DFT results

Within LDA, ordered Si₀.₅Ge₀.₅ in P3̄m1, No. 164 is found to have a cell volume per atom of 21 A^3/atom.
Within PBEsol, B2 TiPd in Pm-3m is found to have a cell volume per atom of 15 A^3/atom. As measured, TiPd (Pm-3m) has a volume of 16.08 Å³/atom (diffraction).
Within PBEsol, MgInGa in I4̄m2, No. 119 is found to have a cell volume per atom of 24 A^3/atom.
Within PBEsol, D019 Ti₃Ga in P6₃/mmc, No. 194 (biaxially strained by +1.5% in the (0001) plane) is found to have a cell volume per atom of 16 A^3/atom. Measurements on unstrained Ti3Ga (P63/mmc) find a volume of 16.54 Å³/atom (diffraction).
Co4Al3Fe in P4/mmm was studied in EAM (force field), where its cell volume per atom equals 13 A^3/atom.
InAlO₃ in R3, No. 146 was studied in PBEsol, where its cell volume per atom equals 11 A^3/atom.
ordered In₀.₇₅Ga₀.₂₅N in P6₃mc, No. 186 was studied in MACE-MPA-0 (machine-learned potential), where its cell volume per atom equals 15 A^3/atom.
Within PBE, L21 FeCo₂Si is found to have a cell volume per atom of 11 A^3/atom.
Within PET-OMat-S+D3(BJ) (machine-learned potential), Al2NP in R3m (-1% biaxial strain in the (11-20) plane) is found to have a cell volume per atom of 15 A^3/atom.
Within r2SCAN+SOC, Pb5HgS6 in P-6m2 is found to have a cell volume per atom of 31 A^3/atom.
Within PBEsol, AgInCuSn in Pm is found to have a cell volume per atom of 20 A^3/atom.
HfPtS₄ in P2/m, No. 10 (biaxially strained by -0.75% in the (100) plane) was studied in SevenNet-0+D3(BJ) (machine-learned potential), where its cell volume per atom equals 19 A^3/atom.
Within r2SCAN+D3(BJ), ordered Ga₀.₅Al₀.₅P in P4̄m2, No. 115 is found to have a cell volume per atom of 20 A^3/atom.
Within PET-MAD-S 1.6+D3(BJ) (machine-learned potential), NaSb in P2₁/c, No. 14 (biaxially strained by -1.6% in the (100) plane) is found to have a cell volume per atom of 28 A^3/atom. Experiment gives unstrained NaSb (P21/c) a volume of 29.80 Å³/atom (diffraction).
Within PBE, Pb₂CdSeTe₂ in P3m1, No. 156 (3 GPa) is found to have a cell volume per atom of 30 A^3/atom.
Within PBE, AlB2-type zirconium diboride (biaxially strained by -1.2% in the (0001) plane) is found to have a cell volume per atom of 10 A^3/atom. Measurements on unstrained ZrB2 (P6/mmm) find a volume of 10.18 Å³/atom (diffraction).
Within PBE, K in Im-3m (at 1 GPa) is found to have a cell volume per atom of 61 A^3/atom. Measurements on K (Im-3m) at ambient pressure find a volume of 75.62 Å³/atom (diffraction).
Gd₂Cu₃Ga₅ in Ibam, No. 72 was studied in PBE+U, where its cell volume per atom equals 18 A^3/atom.
Within AM05, ordered Sn₀.₁₂₅Si₀.₈₇₅ in P4̄3m, No. 215 (biaxially strained by -1% in the (001) plane) is found to have a cell volume per atom of 21 A^3/atom.
Within PBEsol, Pb3STe2 in I4/mmm is found to have a cell volume per atom of 31 A^3/atom.
Within PET-OMat-S (machine-learned potential), Co₂Al₁₃Pb in Amm2, No. 38 is found to have a cell volume per atom of 16 A^3/atom.
GeSi2N4 in Cc (-2% biaxial strain in the (001) plane) was studied in MACE-MPA-0 (machine-learned potential), where its cell volume per atom equals 10 A^3/atom.
Within PBE, AuB₃O₆ in C2, No. 5 is found to have a cell volume per atom of 12 A^3/atom.
W₆ZnSiSe₆ in P6̄, No. 174 (6 GPa) was studied in PET-OMAD-S (machine-learned potential), where its cell volume per atom equals 17 A^3/atom.
WMo₂N₃ in P6₃/mmc, No. 194 was studied in r2SCAN, where its cell volume per atom equals 10 A^3/atom.
Within PET-OMat-S (machine-learned potential), TaIrSi₂ in Pmn2₁, No. 31 (biaxially strained by -3% in the (001) plane) is found to have a cell volume per atom of 14 A^3/atom.
Pt₃CuAl₄ in R3, No. 146 was studied in PBE, where its cell volume per atom equals 15 A^3/atom.
Within PBEsol, ErReAg4 in F-43m is found to have a cell volume per atom of 18 A^3/atom.
Within PBEsol, multilayer Ti₃C₂ MXene is found to have a cell volume per atom of 12 A^3/atom.
β-tridymite SiO2 in P63/mmc (+1.2% uniaxial strain along [11-20]) was studied in Vashishta (force field), where its cell volume per atom equals 17 A^3/atom. In experiments on unstrained SiO2 (P63/mmc), the volume is 15.23 Å³/atom (diffraction).
Within MACE-MPA-0 (machine-learned potential), IrRu3Si4 in Pm is found to have a cell volume per atom of 14 A^3/atom.
Ag2CO3 in C2/m (at 7.5 GPa) was studied in PBE, where its cell volume per atom equals 12 A^3/atom. In the lab, Ag2CO3 (P21/m) at ambient pressure shows a volume of 12.57 Å³/atom (diffraction).